According to TPSSh, hexagonal WMo₂S₄Se₂ (P-6m2) has a calculated VBM–CBM gap of 1.15 eV. According to r2SCAN+SOC, tetragonal V₅S₂ (I4/mmm) has a calculated VBM–CBM gap of 0.00 eV. At the HSE06+D3 level, C30H12O4 (P-1) (at 4 GPa) shows a calculated VBM–CBM gap of 1.80 eV. Experimentally, C30H12O4 (P-1) has an optical gap of 2.2 eV (film, UV-vis absorption onset). According to optB86b-vdW, trigonal Nb₂Ta₃Mo₄ (P-3m1) has a calculated VBM–CBM gap of 0.00 eV. At the r2SCAN+D4 level, monoclinic C₂H₄N₂S₂ (P2₁/c) (pressure: 1 GPa) shows a calculated VBM–CBM gap of 2.43 eV. At the HSE06 level, B1 yttrium nitride (under uniaxial strain of +0.75% in the [001] direction) shows a calculated VBM–CBM gap of 1.07 eV. In experiments on unstrained YN (Fm-3m), the band gap is 1.5 eV. According to GW (G0W0 from r2SCAN), hexagonal MgZrS₂ (P6₃/mmc) has a calculated VBM–CBM gap of 0.86 eV. According to r2SCAN+D3(BJ), triclinic C₅H₃BrN₂Se₂ (P1) (pressure: 4 GPa) has a calculated VBM–CBM gap of 2.13 eV. At the LAK level, trigonal NbTiSnS₆ (P3m1) shows a calculated VBM–CBM gap of 0.00 eV. According to PBEsol+DMFT, CuF2 (Cmce) (on the lattice of AuF2) has a calculated VBM–CBM gap of 5.31 eV. According to LDA, ilmenite-type zinc metatitanate (under uniaxial strain of -1% in the [0001] direction) has a calculated VBM–CBM gap of 3.05 eV. As measured, unstrained ZnTiO3 (R-3) has a band gap of 3.1 eV. At the r2SCANh level, monoclinic ordered Cd₀.₂₅Hg₀.₂₅Zn₀.₅Te (Pm) ((001) plane strained biaxially by +1.2%) shows a calculated VBM–CBM gap of 1.20 eV.